Computed values

NbTiN₂ (P4/mmm, No. 123) (uniaxially strained by -0.5% along [110]) was studied in PET-MAD-S 1.6 (machine-learned potential), where its strain energy Es equals 0.428 meV/atom and its σ (uniaxial, tension positive) equals -2.677 GPa. Within Stillinger-Weber (force field), Cd₂HgSeTe₂ (I4̄m2, No. 119) (remark: without LO-TO splitting) is found to have a highest-frequency Γ mode without LO–TO splitting of 239 1/cm. AlSc₂N₃ (P3̄m1, No. 164) (at the lattice parameters of Sc₂GaN₃) was studied in DFT (PBE), where its elastic constant C33 equals 415.3 GPa, its elastic constant C44 equals 115.4 GPa, its Poisson's ratio (Voigt–Reuss–Hill average) equals 0.223, its polycrystalline P-wave velocity equals 9.195 km/s, its vt (polycrystal) equals 5.490 km/s and its elastic-constant Debye temperature TD equals 814.9 K. In experiments on unstrained LaRbS2 (R-3m), the volume is 30.54 Å³/atom (293 K, diffraction). Within MACE-MPA-0+D3(BJ) (machine-learned potential), LaRbS₂ (R3̄m, No. 166) (uniaxially strained by -1.6% along [0001]) is found to have a mean atomic volume of 29.8 A^3/atom. Within MACE-MPA-0+D3(BJ) (machine-learned potential), SrBaZr2O6 (Pmm2) is found to have an E_form of -3.45 eV per atom. Within GFN1-xTB (tight binding), Si8C5Ge3 (Pm) (at 20 GPa) is found to have a density of states within about 0.4 eV of the Fermi energy of 0.169 states/eV per atom. Within DFT (PBE), AgLiNb2O6 (R3) is found to have a mean atomic volume of 12.0 A^3/atom. Within DFT (PBE), CuLaPS (P4/nmm, No. 129) is found to have a density of states within about 0.2 eV of the Fermi energy of 0.226 states/eV per atom. Measurements on Rh (Fm-3m) find a volume of 13.75 Å³/atom (diffraction). Within DFT (PBEsol), face-centered cubic elemental rhodium is found to have a mean atomic volume of 13.6 A^3/atom. Within DFT (PBEsol), AlBiO₃ (R3m, No. 160) (at the lattice parameters of BiFeO₃) is found to have an electron band mass of 0.34 m₀. SiO2 (P6222) (-0.75% uniaxial strain along [1-100]) was studied in non-SCC DFTB (tight binding), where its strain energy Es equals 0.279 meV/atom and its σ (uniaxial, tension positive) equals -0.915 GPa. Ga₄TeSe₂S (R3m, No. 160) (uniaxially strained by -0.75% along [112̄0]) was studied in PBE+D3(BJ), where its mean atomic volume equals 24.8 A^3/atom. Within DFT (PBE), W₂MoNbS₄Se₄ (P6̄m2, No. 187) (remark: doubtful: it includes the strain energy of another functional's geometry) is found to have an E_form of -0.74 eV per atom. half-Heusler BiNiMg (F4̄3m, No. 216) (under 1 GPa pressure) was studied in DFT (PBEsol), where its density of states within about 0.2 eV of the Fermi energy equals 0.472 states/eV per atom and its mean magnitude of the group velocity on the Fermi surface equals 6.912 10⁵ m/s. cadmium pyroborate (Cd₂B₂O₅) (P1̄, No. 2) (biaxial ε∥ = +1%, (010) plane) was studied in PBE+D3, where its calculated direct band gap equals 2.436 eV. As measured, HfC (fcc, Fm-3m) has a formation enthalpy of -209.7 kJ/mol, or -1.087 eV/atom. HfC (P63/mmc) was studied in MACE-MPA-0 (machine-learned potential), where its E_form equals -0.70 eV per atom. Within r2SCAN meta-GGA, IrSi₂ (Fm3̄m, No. 225) (uniaxially strained by -2.4% along [001]) is found to have a lowest ω_opt(Γ) (< 0 if imaginary) of 271.0 1/cm. InCuI₄ (P3̄m1, No. 164) (biaxial ε∥ = +1.2%, (0001) plane) was studied in PBE+D3(BJ), where its mean atomic volume equals 32.0 A^3/atom. SnGeSi2O8 (C2) (+1.2% biaxial strain in the (100) plane) was studied in HSE06@PBE, where its calculated E_gap equals 5.15 eV. Within DFT-LDA, Ge₃Si₈C₃ (Cm, No. 8) (remark: doubtful: it includes the strain energy of another functional's geometry) is found to have an E_form of 0.45 eV per atom. Experimentally, CdTe (F-43m) has a band gap of 1.45 eV (cubic). Within DFT (PBE), cubic cadmium(II) telluride is found to have a calculated direct band gap of 0.659 eV. Sr₂BaCl₆ (P6̄, No. 174) was studied in r2SCAN meta-GGA (remark: doubtful), where its harmonic average of the effective mass of holes over crystal directions equals 1.400 m₀. Within DFT (PBEsol), caesium hexafluoromanganate(IV) (Cs₂MnF₆) (Fm3̄m, No. 225) is found to have a maximum local spin moment of 2.696 μ_B. rock-salt CaO (Fm-3m) (+1% biaxial strain in the (001) plane) was studied in rigid-ion Morse (force field), where its strain energy Es equals 2.415 meV/atom and its average in-plane normal stress (+ tensile, − compressive) equals 2.759 GPa. Within SevenNet-l3i5 (machine-learned potential), V₄ZnCdO₈ (F4̄3m, No. 216) (remark: without LO-TO splitting) is found to have a highest-frequency Γ mode without LO–TO splitting of 630 1/cm. An isolated sheet of Ta₂SiTe₂ was studied in PET-OMAD-S (machine-learned potential), where its in-plane ⟨Y2D⟩ equals 92.21 N/m. ScRuLa₂O₆ (P4/mmm, No. 123) (under 3 GPa pressure) was studied in DFT (PBEsol), where its mean atomic volume equals 12.3 A^3/atom. Within MACE-MPA-0 (machine-learned potential), Pt₆GeAl (P4/mmm, No. 123) (under 1.5 GPa pressure) is found to have a mean atomic volume of 15.2 A^3/atom. Within PET-OMat-S (machine-learned potential), a sheet of InAlSTe2 is found to have an E_form of -0.39 eV per atom. Within r2SCAN meta-GGA, Zn₃HgS₄ (Pm, No. 6) is found to have a shortest Zn–neighbor distance in the first coordination shell of 2.301 Å and a longest Zn–X distance (X = first-shell neighbor) of 2.372 Å. Experiment gives unstrained Bi2O3 (β, tetragonal, P-421c) a band gap of 2.58 eV. bismuth sesquioxide (Bi₂O₃) (R3̄c, No. 167) (at the lattice parameters of Tl₂O₃) was studied in HSE03, where its calculated direct band gap equals 3.120 eV. Within PBE+D3(BJ), HfZrTiTe6 (P3m1) is found to have a mean atomic volume of 27.3 A^3/atom.